At the RPBE level, Al (Fm-3m) shows an elastic stiffness constant C$_{33}$ of 110 GPa, an elastic stiffness constant C$_{44}$ of 32.2 GPa and an elastic stiffness constant C$_{66}$ of 32.2 GPa. When Al (Fm-3m) is measured, the C44 is 28.3 GPa (at room temperature, on a single crystal). According to DFT (LDA), B2 LuIr (Pm-3m) has a total magnetic moment per atom of 0.00 μ_B/atom. At the LAK level, TbPO4 (I41/amd) (remark: without LO-TO splitting) shows a highest phonon wavenumber at q = 0 (without LO–TO splitting) of 1049 1/cm. In experiments on it, the highest zone-centre phonon is 1049 cm⁻¹ (zircon, single crystal, 298 K, highest Raman-active mode, B1g internal; 11 of 12 expected Raman modes observed, polarized Raman). At the revPBE+D3 level, tetragonal As$_{2}$BaMn$_{2}$ (No. 139) shows an atomic volume of 21.2 A^3/atom. According to DFT (r2SCAN), magnesite (MgCO3) (R-3c) (on the r2SCAN+D4 structure) (remark: of the electrons alone, at long wavelengths) has a refractive index of 1.63 and a Δn of 0.177. When it is measured, the refractive index is 1.65 (magnesite, at 589 nm, mean of the principal indices) and the size of the birefringence is 0.191 (magnesite, at 589 nm, uniaxial negative). At the vdW-DF3-opt2 level, cubic spinel CdCr$_{2}$O$_{4}$ shows a unit-cell parameter a of 8.605 Å. Measurements on it find a = 8.57 Å (spinel structure). At the rev-vdW-DF2 level, orthorhombic Ba$_{3}$GeS$_{5}$ (No. 62) shows a computed smallest valence-to-conduction band separation at the same k-point of 2.08 eV. When Ba3GeS5 (Pnma) is measured, the band gap is 3.0 eV (orthorhombic, single crystal). According to PBE0, gadolinium orthoferrite (GdFeO3) (Pnma) (remark: in its own antiferromagnetic order) has a total magnetic moment per atom of 0.00 μ_B/atom. Experimentally, it has a saturation moment per atom of 0.0098 μB (orthoferrite, in a saturating field, weak ferromagnetic moment of canted antiferromagnet). At the r2SCAN0 level, Tl2Hg3Se4 (C2/c) (on the r2SCAN+rVV10 structure) shows a computed smallest valence-to-conduction band separation at the same k-point of 2.76 eV. Experiment gives it an optical gap of 1.57 eV (at an unstated temperature). According to rev-vdW-DF2, rock salt MnO (No. 225) (remark: in its own antiferromagnetic order) has a total magnetic moment per atom of 0.00 μ_B/atom. According to DFT-PBEsol, rhombohedral Na$_{3}$Li(SO$_{4}$)$_{2}$·6H$_{2}$O (No. 161) has an atomic volume of 9.6 A^3/atom. According to HSEsol, Al$_{2}$FeO$_{4}$ spinel (remark: in its own antiferromagnetic order) has a total magnetic moment per atom of 0.00 μ_B/atom. According to DFT-PBE, UB2 (P6/mmm) has a spin contribution to the U magnetic moment of 0.00 μ_B. According to HSE06+D3, monoclinic Ba$_{2}$O$_{11}$Te$_{2}$V$_{2}$ (No. 11) has a computed smallest valence-to-conduction band separation at the same k-point of 4.65 eV. According to BEEF-vdW, with its ensemble's spread, beta-tungsten oxide (O$_{29}$W$_{10}$) has an E$_{form}$ of -2.14 eV/atom. Experimentally, O29W10 (P2/m) has a formation enthalpy of -16200 kJ/mol for W20O58 (monoclinic). At the B3LYP level, B1 AgBr shows a computed band gap of 2.33 eV. Experimentally, it has a band gap of 2.5 eV (powder, UV-vis diffuse reflectance). According to AM05, orthorhombic Ba$_{3}$Se$_{7}$Th (No. 44) has a unit-cell parameter a of 5.790 Å, a cell length b of 12.430 Å and a c lattice constant of 9.478 Å. At the LAK level, hexagonal InGaO3 (P63/mmc) shows an atomic volume of 11.8 A^3/atom. Experimentally, it has a volume of 11.42 Å³/atom (diffraction). According to r2SCAN0, ordered chalcopyrite P$_{2}$SnZn has a polycrystalline shear modulus G of 45.8 GPa, an E (polycrystalline average) of 115 GPa, an isotropic transverse contraction ratio of 0.255, an elastic stiffness constant C$_{11}$ of 118 GPa, an elastic stiffness constant C$_{12}$ of 57.2 GPa and an elastic stiffness constant C$_{13}$ of 57.9 GPa. At the MS2 level, rock salt LaN shows an atomic volume of 18.3 A^3/atom. In experiments on it, the volume is 18.62 Å³/atom (diffraction). According to hybrid DFT (HSE06), delafossite CoPdO2 (R-3m) has a bulk modulus B of 233 GPa. Experiment gives CoPdO2 (R-3m) a bulk modulus of 224 GPa (delafossite, 3rd-order Birch-Murnaghan fit, high-pressure XRD). According to DFT-PBEsol, trigonal Bi$_{2}$CaMg$_{2}$ (No. 164) has a c lattice constant of 7.578 Å. In the lab, Bi2CaMg2 (P-3m1) shows a = 4.733, c = 7.678 Å (CaAl2Si2 type, trigonal, 300 K, neutron powder diffraction). According to BLYP, hexagonal AlSc$_{2}$ (No. 194) has a unit-cell parameter a of 4.929 Å and a c lattice constant of 6.227 Å. Measurements on it find a = 4.888, c = 6.166 Å (Ni2In type, powder, X-ray diffraction). According to evGW0, monoclinic Li$_{2}$SO$_{4}$·H$_{2}$O (No. 4) (on the r2SCAN structure) has a computed smallest valence-to-conduction band separation at the same k-point of 10.20 eV.